Computed values

When a (010)-oriented film of Ta2AsP (film thickness ca. 8 Å, Miller indices {100} referred to the underlying tetragonal lattice) is calculated with rev-vdW-DF2, the vacuum work function is 4.94 eV.

When As(Se) in a sheet of GeSe (biaxially strained in plane by -1%, doped at 1 in 16) is calculated with PBE+D3(BJ), the net μ_spin per cell is 1 μB and the maximum spin magnetic moment on a single atom is 0.512 μB.

When Bi substituting for Ta in TiTaCN (R3m) (1 in 7) is calculated with r2SCAN, the substitution energy E_sub is 7.56 eV.

When the (10-10) surface of TaN (P-62m) (7.5 Å film) is calculated with PBE (remark: doubtful: it includes the strain energy of another functional's geometry), the surface energy σ is 2.72 J m⁻².

We ran PBE+D3(BJ) on a two-dimensional crystal of 2H-WSSe (3-layer slab) and found that its calculated minimum vertical band gap is 0.552 eV. Measurements on WSSe (alloy, P63/mmc) find an optical gap of 1.77 eV (1 layer, micro-photoluminescence peak).

We ran PBE on a neutral Sc vacancy (site 1 of 2) in GeSc4Te7 (P-3m1) (36-atom cell, from the pure elements) (remark: doubtful) and found that its formation energy is 4.44 eV.

When a two-dimensional crystal of rhombohedral CdCl2 (R-3m, No. 166) (1L) is calculated with LDA, the electron band mass is 0.45 mₑ.

When monoclinic Sc3InGa2N6 (Cm, No. 8) is calculated with r2SCAN, the V/N is 10.9 Å^3/atom.

When a (110) slab of cubic Ba2ZnMoO6 (Fm-3m, No. 225) (d_slab = 8.7 Å) is calculated with r2SCAN (remark: doubtful: it includes the strain energy of another functional's geometry), the surface energy σ is 0.92 J m⁻².

When H(i)[0] in monoclinic GeSiO4 (Pc, No. 7) (24-atom supercell, elemental reference states) is calculated with PBE+D3(BJ) (remark: doubtful: it includes the strain energy of another functional's geometry), the formation energy is 1.37 eV.

We ran SCAN on a (010) slab of baddeleyite-type HfO2 (d_slab = 5.2 Å) (remark: doubtful: it includes the strain energy of another functional's geometry) and found that its surface energy σ is 2.81 J m⁻².

When a (11-20) slab of trigonal GaAlP2 (P3m1, No. 156) (d_slab = 3.9 Å) is calculated with HSE06@PBE, the ionization potential (IP) is 6.38 eV.

When monoclinic HgAl2Te4 (C2, No. 5) is calculated with PBEsol, the V/N is 31.6 Å^3/atom.

When rhombohedral InGaAl2Se6 (R3, No. 146) is calculated with LDA, the bulk elastic modulus is 75 GPa.

We ran PBE on the (100) surface of Cd3F2Br4 (I4/mmm) (12.2 Å film) and found that its surface energy σ is 0.10 J m⁻².

When a (11-20) slab of hexagonal CdTe (P6_3mc, No. 186) (d_slab = 4.6 Å) is calculated with PBEsol, the ionization potential (IP) is 5.56 eV. When CdTe (phase not stated) is measured, the ionisation energy is 5.78 eV (p-type, quoted as hole affinity).

We ran EAM (force field) on a (100) slab of monoclinic TiW2 (C2/m, No. 12) (d_slab = 11.8 Å) and found that its surface energy σ is 2.24 J m⁻².

We ran PET-MAD-S 1.6 (machine-learned potential) on a two-dimensional crystal of Al2TeSe and found that its formation energy from the elements is -0.63 eV per atom.

We ran LAK on a (110) slab of GaP (d_slab = 5.8 Å) and found that its ionization potential (IP) is 5.78 eV. As measured, it has an ionisation energy of 6.01 eV ((110) face).

We ran PET-OMat-S (machine-learned potential) on Ni(i)[0] in Ni (27-atom supercell, elemental reference states) and found that its formation energy is 5.66 eV.

We ran PBEsol on Ta(Ti)[0] in orthorhombic TiTaSi4 (Amm2, No. 38) (supercell of 30 atoms) and found that its average DOS within approximately ±0.4 eV of the Fermi level is 0.419 states/eV per atom.

We ran PBEsol on rhombohedral AlIn3Sb3N (R3m, No. 160) and found that its V/N is 27.0 Å^3/atom.

We ran r2SCAN on a (001) film of In (about 7 Å thick, with Fe for the outermost In) (remark: doubtful) and found that its average DOS within approximately ±0.2 eV of the Fermi level is 0.549 states/eV per atom.

When Si(As) in cubic Na3AsS4 (I-43m, No. 217) (substitution level 1/4) is calculated with PET-OMat-S (machine-learned potential), the substitution energy E_sub is -1.17 eV.

We ran PBE on orthorhombic Ti3Co2PdGe3 (Amm2, No. 38) (remark: doubtful: it includes the strain energy of another functional's geometry) and found that its formation energy from the elements is -0.56 eV per atom.

We ran PBEsol on the (100) surface of Co2HfSi2 (I4/mmm) (3.7 Å film) and found that its surface energy σ is 2.61 J m⁻².

We ran optB86b-vdW on a (100) slab of tetragonal CeNi2SiGe (I4mm, No. 107) (d_slab = 4.1 Å) (remark: doubtful: the average over energy may be far from the value at the Fermi level itself, and can even change the other way) and found that its average DOS within approximately ±0.2 eV of the Fermi level is 1.776 states/eV per atom.

When V(N)[0] (3-fold site) in orthorhombic LiGe2N3 (Cmc2_1, No. 36) (supercell of 36 atoms) is calculated with r2SCAN, the net μ_spin per cell is 1 μB and the maximum spin magnetic moment on a single atom is 0.120 μB.

When Zr(Al) (4-fold site) in θ-Al2O3 (substitution level 1/12) is calculated with PBE, the calculated max. energy gap near EF is 3.591 eV and the calculated energy of the lowest unoccupied state relative to the highest occupied state is 0.437 eV. Measurements on undoped Al2O3 (θ, C2/m) find a band gap of 7.4 eV.

When a (100) slab of tetragonal LaCu2Ge2 (I4/mmm, No. 139) (d_slab = 6.4 Å) is calculated with PBE, the mean NN distance is 2.595 Å, the film thickness (nucleus to nucleus) is 4.577 Å and the minimum distance between any two atoms is 2.435 Å.

When hexagonal Ag2GaSn (P-6m2, No. 187) is calculated with PBE, the V/N is 20.5 Å^3/atom.

We ran rSCAN on the (11-20) surface of NaBiF4 (R-3m) (6.0 Å film) and found that its ionization potential (IP) is 6.48 eV.